* O3 Sb2 (space group C2/c): r2SCAN crystal density 5.74 g/cm^3, formation energy ΔE_cp relative to the most competing phases 20 meV/atom, E_coh 4.11 eV atom⁻¹; vs experimental value: O3 Sb2 (phase not stated): density = 5.5 g/cm³ (specific gravity, commercial pigment or extender grade), cohesive energy = 4.14 eV per atom (heats of formation)
* Cs3 Sn3 Sr1 Tl1 (space group C2/m): HSE06 computed bandgap energy 1.15 eV
* K2 Se3 Sn1 (space group P-1): r²SCAN+rVV10 E_f -1.04 eV atom⁻¹
* Au2 P2 Pb1 (space group Cmcm): r2SCAN incompressibility 92 GPa
* distorted perovskite SrHfS3, gap: HSE06, wavelength: 450, thickness: 500: r²SCAN with independent particles and HSE06's gap polarization anisotropy of the absorption onset 0.03 eV, abs. coeff. (450 nm) 15.93 per μm, theoretical maximum solar cell efficiency for a film 500 nm thick 14.5 %, independent-particle electronic dielectric constant 7.03
* Co1 Fe2 O4 (space group Imma): r²SCAN+U crystal density 5.26 g/cm^3, formation energy ΔE_cp relative to the most competing phases -31 meV/atom; vs experimental value: Co1 Fe2 O4 (spinel, Fd-3m): density = 5.29 g/cm³ (X-ray density)
* Li1 Mg1 P1 (space group P-43m): DD-r²SCANH computed bandgap energy 2.76 eV; vs experimental value: Li1 Mg1 P1 (F-43m): band gap = 2.43 eV (optical)
* Cu2TaNbSe4 (space group P3m1): r²SCAN+rVV10 E_f -0.66 eV atom⁻¹
* CaMgSn (space group F-43m): HSE06 computed bandgap energy 0.97 eV
* Be1 Ge1 N2 (space group P4_12_12): r2SCAN computed bandgap energy 4.04 eV; vs experimental value: Be1 Ge1 N2 (Pmc21): band gap = 4.9 eV (powder, diffuse reflectance)
* As1 Fe1 Na1 (space group P4/nmm): r2SCAN E_f -0.41 eV atom⁻¹
* Ca1 Pd2 Si2 (space group I4/mmm): r2SCAN crystal density 5.91 g/cm^3, E_coh 4.74 eV atom⁻¹, total density of states (TDOS) at E_F 0.51 per eV per atom
* Ag2 O4 W1 (space group Pbam): r²SCAN+rVV10 crystal density 8.56 g/cm^3, formation energy ΔE_cp relative to the most competing phases 114 meV/atom, E_coh 5.05 eV atom⁻¹; vs experimental value: Ag2 O4 W1 (high-temperature, Pnn2): density = 7.88 g/cm³
* Cu3NbSe4 (space group I-42m): vdW-DF-cx computed bandgap energy 0.71 eV; vs experimental value: Cu3NbSe4 (P-43m): band gap = 2.17 eV (powder, diffuse reflectance edge)
* alpha-TiNI: HSE06+D3 magnetic moment 0.00 μ_B/atom
* ZnCl2 (space group P-31m): r2SCAN E_f -1.27 eV atom⁻¹; vs experimental value: ZnCl2 (phase not stated): formation enthalpy = -415.05 kJ/mol (298.15 K)
* NaMn2ScO4 (space group Cmmm): r²SCAN+U magnetic moment 0.00 μ_B/atom
* Al5 K4 Na1 Te10 (space group P1): HSEsol mean atomic volume 34.8 Å3/atom
* Li1 Nb1 O2 (space group P6_3/mmc): r²SCAN+D4 computed bandgap energy 1.85 eV
* Li2 O7 W2 (space group Imm2): PBE magnetic moment 0.00 μ_B/atom
* H1 I1 Pb1 S1 (space group C2/m): optB86b-vdW mean atomic volume 25.7 Å3/atom
* CrTiTaO6 (space group Cm): r2SCAN shear modulus 109 GPa, Young's modulus E 279 GPa
* Cl6 O2 S2 (space group P2/c): r²SCAN+D4 formation energy ΔE_cp relative to the most competing phases 16 meV/atom
* CsCdSb (space group P-6m2): HSEsol magnetic moment 0.00 μ_B/atom
* Cl3 P1 (space group P2_1): r²SCAN+D4 crystal density 2.02 g/cm^3, formation energy ΔE_cp relative to the most competing phases -96 meV/atom
* A15 Nb3Te: r2SCAN E_f -0.23 eV atom⁻¹
* Mn2 O13 V4 (space group C2/m): r²SCAN+U crystal density 3.70 g/cm^3, formation energy ΔE_cp relative to the most competing phases 22 meV/atom
* Ca2 Mg1 Tl1 (space group Fm-3m): r2SCAN E_f -0.33 eV atom⁻¹
* Li1 Mn1 Sc1 Se3 (space group P6_322), element: Mn: r²SCAN+U+V average linear-response Hubbard U (r2SCAN) 4.81 eV, average intersite interaction V with the ligands from r2SCAN linear-response theory 0.11 eV
* Cs2 K2 Ni1 O4 (space group Pmmn): r2SCAN mean atomic volume 21.9 Å3/atom
* Pb1 Pd2 Sb1 (space group P-6m2): r2SCAN E_f -0.37 eV atom⁻¹
* Ir3 Se8 (space group R-3): r2SCAN mean atomic volume 19.8 Å3/atom